Computed values

Formula; Space group; Case; Theory; Remark; Result; measured
Zn6S5Se; No. 115; ε_[110] = +4.5%, uniaxial; revPBE; doubtful: it includes the strain energy of another functional's geometry; E_strain -0.416 meV per atom; -
RbGeBr2I; No. 123; P = 8 GPa; PBE; -; V/N 29.3 Å³ per atom; -
NbAlAs2Br2; -; 2D slab, under an in-plane biaxial strain of -1.6%; HSE06@PBE; -; theoretical bandgap 0.87 eV; -
CoCl2; No. 12; -; r2SCAN+rVV10; -; net spin moment 0.00 Bohr magnetons per atom; -
GaB3N3P; No. 25; P = 8 GPa; rev-vdW-DF2; -; "unit-cell parameter a 2.788 Å; b 5.760 Å; unit cell dimension c 5.046 Å; calculated density 3.590 g/cm3; mean NN distance 1.541 Å; shortest P–neighbor distance in the first coordination shell 1.773 Å"; -
ZrPbO3; No. 38; biaxial ε∥ = -3%, (001) plane; HSE06@PBE; -; theoretical bandgap 3.74 eV; -
Ni2PdIrSi4; No. 6; biaxial ε∥ = +1%, (010) plane; PBEsol; -; "longest Ni–neighbour distance in the first coordination sphere 2.834 Å; εzz (z normal to the (010) plane) -1.528 %"; -
SiO2; Ima2; -; HSE06@PBE; -; theoretical bandgap 7.44 eV; SiO2 (amorphous, fused silica): band gap 9.0 eV (298 K)
Sn3Ge; No. 12; ε_[100] = -0.75%, uniaxial; PBEsol; -; "longest Sn–neighbour distance in the first coordination sphere 3.119 Å; average strain perpendicular to the loading direction 0.264 %"; -
MoZrPI; No. 25; -; PBE+D3(BJ); -; V/N 20.5 Å³ per atom; -
ZnO; -; biaxial ε∥ = +1.5%, (0001) plane; PBEsol; without LO-TO splitting; maximum zone-center phonon frequency (no LO-TO splitting) 519 cm-1; unstrained ZnO (P63mc): highest zone-centre phonon 551.7 cm⁻¹ (single crystal, 10 K, inelastic neutron scattering)
Al2SeS; R3m; -; LDA; -; hole effective mass mh* harmonically averaged over directions 0.476 m₀; -
Lu2Ru3Si5; Ibam; on the lattice of Lu2Co3Si5; r2SCAN; -; DOS within ~0.4 eV of EF 0.279 states/eV per atom; -
Si2GeSn; No. 160; ε_[0001] = -0.5%, uniaxial; PBEsol; -; V/N 24.3 Å³ per atom; -
GaInScN3; No. 156; ε_[1-100] = +2.25%, uniaxial; PBE; -; "unit-cell parameter a 3.479 Å; unit cell dimension c 8.319 Å; calculated density 5.254 g/cm3; mean NN distance 2.051 Å; shortest In–neighbor distance in the first coordination shell 2.144 Å; longest In–neighbour distance in the first coordination sphere 2.194 Å"; -
Al2CuIr; No. 123; P = 4 GPa; PET-MAD-S 1.6 (machine-learned potential); -; min. optical phonon freq. at Γ (imag. as negative) 126.0 cm-1; -
MgNb2Se6; P42/mnm; -; LAK; -; DOS within ~0.4 eV of EF 0.249 states/eV per atom; -
Sc2CO; R-3m; on the lattice of In2CO; PBEsol; -; "mean NN distance 2.356 Å; mean distance between the scandium site and the 6 closest atoms 2.378 Å"; -
CsInHf2O6; P4/mmm; -; SCAN; -; theoretical smallest valence-to-conduction band gap at the same k-point 0.809 eV; -
Al3Cd; No. 187; -; PBEsol; without LO-TO splitting; maximum zone-center phonon frequency (no LO-TO splitting) 306 cm-1; -
RuCaO3; No. 140; -; PBE; doubtful; largest local spin magnetic moment μ_spin 1.309 Bohr magnetons; -
InNa5Ge2; No. 11; ε_[100] = +0.8%, uniaxial; PBEsol; doubtful: the average over energy may be far from the value at the Fermi level itself, and can even change the other way; DOS within ~0.4 eV of EF 0.181 states/eV per atom; -
Sc2InAlN4; P4/mmm; -; PBEsol0; -; theoretical smallest valence-to-conduction band gap at the same k-point 2.623 eV; -
Hf2Pb3O7; No. 139; -; WC; -; electron band mass 0.38 m₀; -